Computed values

Formula; Symmetry; System; Method; Remark; Result; lab value
Ag2 Ca1 Ge1 S1 Se3; #1; -; PBEsol; -; volume per atom 23.3 Å^3/atom; -
VAu4; C2/m; -1.6% biaxial strain in the (001) plane; PBEsol; -; volume per atom 16.2 Å^3/atom; -
PbCd3SeTe3; Pmm2; +1% biaxial strain in the (001) plane; WC; -; me* 0.25 m_e; -
tantalum(IV) selenide; #160; under an applied pressure of 6 GPa; r2SCAN+D3(BJ)-ATM; -; calculated band gap 0.00 eV; TaSe2 (R3m) at ambient pressure: band gap = 0 eV (a metal, no gap)
Cu3 Se2 Te2 V1; #119; -; HSE06; -; "theoretical density 5.531 g cm⁻³; mean nearest-neighbour distance 2.420 Å; a 8.223 Å; lattice constant c 11.63 Å"; -
Bi1 Fe1 O6 Y2; #146; -; PBEsol; not the ground state; bulk modulus 138 GPa; -
As2 Lu3 Se1; #164; -; HSE06; -; calculated band gap 0.00 eV; -
Co1 Fe2 Ni9; #123; -; PBEsol; -; volume per atom 10.5 Å^3/atom; -
Cu1 In1 Sb1; #107; -; r2SCAN+SOC; -; "density of electronic states g(E) within roughly 0.2 eV on either side of the Fermi level 0.375 states/eV per atom; average vF 9.687 10⁵ m/s"; -
Cl6 Cu1 Ni1 Tl2; #164; -; LDA; -; net magnetic moment μ 0.10 μB/atom; -
Cd2 Hg1 Se4 Zn1; #46; -; PET-OMat-S (machine-learned potential); -; ΔEf -0.52 eV per atom; -
Co1 Ga1 Mn1 Ti1; #216; -2.4% (001) biaxial strain, out-of-plane dimension fixed; AM05; -; net magnetic moment μ 0.23 μB/atom; -
Mg1 O12 V5; #5; +2% axial strain in the [100] direction; MACE-MPA-0 (machine-learned potential); -; volume per atom 14.4 Å^3/atom; -
Mo3Ga2; P4/mbm; -; LAK; -; "reflectance at 589 nm 45.74 %; real refractive index (589 nm) 3.380; extinction coefficient at 589 nm 2.394; real refractive index (193 nm) 1.441; extinction coefficient at 193 nm 1.718"; -
Co2 Fe1 Ni2 Pt1; #8; -; r2SCAN; -; ΔEf -0.12 eV per atom; -
cotunnite (lead dichloride); #62; -; r2SCAN; -; me* 0.85 m_e; -
Cr1 Cu1 Ga2 Ir2 Ti2; #42; -; r2SCAN; -; net magnetic moment μ 0.24 μB/atom; -
As1 C1 Cd2 Cr4; #164; -; HISS; "not the ground state; doubtful"; calculated band gap 0.00 eV; -
Mg7 Pb1 S6 Se2; #156; -; r2SCAN; -; me* 1.27 m_e; -
Pb2 Ta1; #70; +2% axial strain in the [010] direction; r2SCAN; -; "density of electronic states g(E) within roughly 0.4 eV on either side of the Fermi level 0.520 states/eV per atom; E_strained − E_unstrained 3.708 meV per atom; longitudinal stress in uniaxial tension (+) or compression (−) 2.268 GPa"; -
tungsten disulphide; #187; under an applied pressure of 0.5 GPa; GFN1-xTB (tight binding); doubtful: it relaxed to a cell whose proportions differ from the given one's by over 8%; volume per atom 17.3 Å^3/atom; WS2 (R3m) at ambient pressure: volume = 17.74 Å³/atom (diffraction)
bismuth oxide fluoride; #166; sheared by +3% between the [1-100] and [0001] axes; r2SCANh; -; calculated minimum direct band gap 4.419 eV; unstrained BiOF (P4/nmm): band gap = 3.93 eV (powder, diffuse reflectance)
Cs1 Na2 Nb1 Se4; #121; -; AK13; -; "average high-frequency dielectric constant 3.625; static refractive index n(0) averaged over directions 1.904; optical anisotropy Δn (ne − no) 0.034"; -
Mo1 Sb2 Ti6; #189; -; TM; doubtful: it includes the strain energy of another functional's geometry; ΔEf -0.33 eV per atom; -